At the DFT (PBEsol) level, MgZnTi2O6 (C2/c) (remark: doubtful) shows a harmonic mean of the directional hole effective masses of 4.119 m0.
At the BLYP level, Fe₂CoCu (Cmcm) (remark: doubtful: it includes the strain energy of another functional's geometry) shows an energy relative to the ordered Pmmm structure of -23.36 meV/atom.
At the Stillinger-Weber (force field) level, Cd₃HgSTe₃ (P3m1) shows a V/N of 31 Å3/atom.
According to DFT (PBE), rutile SnO2 (P42/mnm) (+1.2% biaxial strain in the (110) plane) has a strain perpendicular to the (110) plane of -0.418 %.
At the DFT (PBEsol) level, M'-type yttrium tantalate (+1.6% biaxial strain in the (001) plane) shows a strain energy of 5.054 meV/atom and a mean in-plane stress σ∥ (positive = tensile) of 4.085 GPa.
According to r2SCAN meta-GGA, BaSrFeBiO₆ (F4̄3m) (at 4 GPa) (remark: not the ground state) has a largest single-site spin moment (m_max) of 2.835 μ_B.
At the DFT-LDA level, an ultrathin sheet of NbMoS₄ shows a density of states N(E) averaged over approximately EF ± 0.2 eV of 0.482 states/eV per atom.
According to PBE+D3, stannite CZTS has a relative energy E_rel (reference: I4̄ structure) of 2.86 meV/atom.
At the DFT (PBE) level, orthorhombic platinum silicide (Pnma) (+3% biaxial strain in the (001) plane) shows a V/N of 16 Å3/atom. In experiments on unstrained PtSi (Pnma), the volume is 14.79 Å³/atom (diffraction).
At the r2SCAN meta-GGA level, an ultrathin sheet of SnMgO₂ (+1.5% uniaxial strain along a shortest lattice vector) shows a calculated minimum direct band gap of 3.372 eV.
According to PBE0@PBE, Al₃Se₂S (Cm) has a calculated minimum direct band gap of 2.774 eV.
At the LDA+U level, La₂RuAlO₆ (I4/m) shows a density of states N(E) averaged over approximately EF ± 0.2 eV of 0.479 states/eV per atom, a spin polarisation of the electronic states near the Fermi level of -74.12 % and a largest single-site spin moment (m_max) of 0.718 μ_B.
According to r2SCAN meta-GGA, Ti₃IrSi₄ (Pm) has a density of states N(E) averaged over approximately EF ± 0.2 eV of 0.491 states/eV per atom.
According to r2SCAN meta-GGA, AgNi₂BiO₄ (C2/m) has a total magnetic moment per atom of 0.1 μB per atom.
At the r2SCAN meta-GGA level, ordered In₀.₈Al₀.₂As (R3m) (+4.5% shear strain between [0001] and [1-100]) shows a mean nearest-neighbour distance of 2.577 Å, a shortest As–neighbor distance in the first coordination shell of 2.451 Å and a maximum first-shell bond length around arsenic of 2.658 Å.
According to SevenNet-l3i5 (machine-learned potential), rock salt calcium selenide has a V/N of 27 Å3/atom.
At the DFT (PBE) level, PbGeSSe (R3m) shows a harmonic mean of the directional hole effective masses of 0.205 m0.
According to DFT (PBE), ordered In₁.₅Ga₀.₅S₃ (R3) has a ρ of 4.623 g/cm3, a mean nearest-neighbour distance of 2.524 Å, a lattice parameter a of 6.549 Å, a c lattice constant of 17.60 Å and a S-site bond length averaged over the 4 nearest neighbours of 2.622 Å.
According to r2SCAN meta-GGA, wurtzite BeSe (P63mc) has a V/N of 17 Å3/atom.
At the DFT (PBE) level, 4H-silicon carbide (P6₃mc) (-3% uniaxial strain along [0001], other dimensions held) shows a relative permittivity εr (electronic contribution, averaged over directions) of 7.018. In the lab, unstrained SiC (4H, P63mc) shows an electronic permittivity of 6.56 (in the basal plane).
At the PET-OMat-S (machine-learned potential) level, CuZnSe₂ (R3m) (-1% biaxial strain in the (0001) plane) shows a V/N of 22 Å3/atom.
According to DFT (PBEsol), SnGe₄SiN₈ (R3m) has a harmonic mean of the directional hole effective masses of 0.810 m0, a shear modulus (VRH average) of 147.0 GPa, a Hill Young's modulus EH of 363.4 GPa, a single-crystal elastic constant C11 of 469.7 GPa and a single-crystal elastic constant C12 of 133.4 GPa.
According to SevenNet-0 (machine-learned potential), HfSn2SiO8 (Pmmm) (+2% biaxial strain in the (001) plane) has a strain energy of 15.11 meV/atom and a mean in-plane stress σ∥ (positive = tensile) of 10.11 GPa.
At the PBE+D3(BJ) level, ZnTe (F-43m) shows an E_f of -0.2 eV/atom. Experiment gives it a formation enthalpy of -119.2 kJ/mol (zincblende, 298 K).